According to GW (G0W0@PBE), 2H-WSSe [P6$_3$mc] (remark: doubtful) has a calculated band gap of 1.12 eV. As measured, WSSe (P3m1) has an optical gap of 1.84 eV (film, 1 layer, photoluminescence band centre).
According to PBE, a sheet of TiSSe has an E$_{vac}$ − E$_{CBM}$ of 5.67 eV.
At the GW (G0W0@PBE) level, germanium monoxide [P4/nmm] shows a calculated band gap of 1.31 eV.
According to PBE, Ge$_2$BiSb$_3$Te$_8$ [R3m] ((0001)-plane biaxial strain: -1%) has a density of states within about 0.4 eV of the Fermi energy of 0.403 states/eV per atom, an E$_{strained}$ − E$_{unstrained}$ of 1.347 meV per atom and a mean biaxial stress (tension positive) of -0.673 GPa.
At the LDA level, MnFe$_2$Pt$_4$Ni$_5$ [Pmm2] ((100)-plane biaxial strain: +2%) shows a density of states within about 0.4 eV of the Fermi energy of 1.011 states/eV per atom, a DOS spin polarization near E$_F$ of -23.18 %, a largest local magnetic moment (spin contribution) of 3.236 μB, an E$_{strained}$ − E$_{unstrained}$ of 7.921 meV per atom and a mean biaxial stress (tension positive) of 5.028 GPa.
According to LDA, RbO [P-62m] has a calculated minimum direct band gap of 2.066 eV.
According to WC, Z phase (NbCrN) has a density of states within about 0.2 eV of the Fermi energy of 0.386 states/eV per atom.
At the r2SCAN level, Li$_2$In [Cmcm] shows a density of states within about 0.2 eV of the Fermi energy of 0.255 states/eV per atom, a G$_{Hill}$ of 21.35 GPa, an E$_{VRH}$ of 51.93 GPa, a ν$_{VRH}$ of 0.216, a speed of sound (longitudinal, polycrystalline) of 3.922 km/s and a transverse sound velocity v$_t$ of the polycrystalline aggregate of 2.360 km/s.
According to PBEsol, WSi2 [Fm-3m] has a D$_{calc}$ of 8.023 g/cm³, an average nearest-neighbor distance ⟨d$_{NN}$⟩ of 2.527 Å, a lattice parameter along the a axis of 5.835 Å and a shortest W nearest-neighbor distance of 2.527 Å. In the lab, WSi2 (tetragonal, I4/mmm) shows a density of 9.87 g/cm³ (theoretical density).
At the PET-OMat-S (machine-learned potential) level, a freestanding sheet of tungsten disulfide (+0.8% in-plane biaxial strain) shows an E$_{strained}$ − E$_{unstrained}$ of 1.922 meV per atom and a mean in-plane 2D stress (positive = tensile) of 1.296 N/m.
According to PBEsol, a freestanding sheet of InGaSe$_2$ has a mean in-plane stiffness (2D Young's modulus) of 59.14 N/m.
According to HSE06, a freestanding sheet of HfSnS$_4$ has a calculated band gap of 1.19 eV.
According to rVV10, Sn3S4Se2 [P-3m1] (remark: without LO-TO splitting) has a top zone-centre optical mode of 315 cm^-1.
At the PBE+D3(BJ) level, ordered TiS0.5Se0.5Te [P3m1] shows a calculated band gap of 0.00 eV.
According to SevenNet-0 (machine-learned potential), Zr$_2$NbN$_3$ [P-6] has an atomic volume of 12.8 Å^3/atom.
According to rev-vdW-DF2, WOSe [P-6m2] (under uniaxial strain of -4.5% in the [0001] direction, other dimensions fixed) (remark: without LO-TO splitting) has a top zone-centre optical mode of 675 cm^-1.
At the PBE level, calcite-type scandium borate [R-3c] shows an atomic volume of 10.3 Å^3/atom. In the lab, it shows a volume of 9.93 Å³/atom (diffraction).
According to r2SCAN+D3(BJ), Ga$_2$Se$_2$Te [R-3m] has a density of states within about 0.2 eV of the Fermi energy of 0.256 states/eV per atom.
At the PBEsol level, zinc metavanadate [C2] (under uniaxial strain of +1.5% in the [001] direction, other dimensions fixed) (remark: doubtful) shows an orientationally averaged effective hole mass (harmonic average) of 3.063 m_e.
At the PBE level, Sr$_2$Zr$_2$Sb$_3$Cl$_3$ [Amm2] shows a D$_{calc}$ of 4.365 g/cm³, an average nearest-neighbor distance ⟨d$_{NN}$⟩ of 2.845 Å, a lattice parameter along the a axis of 6.469 Å, a unit-cell edge length b of 7.078 Å, a length of lattice vector c of 13.78 Å and an average distance from the Sb site to its first coordination shell of 2.859 Å.
At the PBEsol level, L12 Ni$_3$Pt (remark: doubtful) shows a compression modulus of 237 GPa.
At the PET-OMAD-S (machine-learned potential) level, Na4AgAlSn2 [C2/m] (+1% uniaxial strain along [001]) shows an E$_{strained}$ − E$_{unstrained}$ of 0.322 meV per atom and a uniaxial stress (tension positive) of 0.379 GPa.
At the PBE level, MnFePtNi [Pmmm] shows a magnetic moment per atom of 1.80 μB per atom.
At the GW (G0W0@PBE) level, CdI2-type tin diselenide ((0001)-plane biaxial strain: -1%) shows a calculated band gap of 0.85 eV. Experimentally, unstrained SnSe2 (1T layered hexagonal (trigonal), P-3m1) has a band gap of 1.21 eV (77.6 K, scanning tunneling spectroscopy).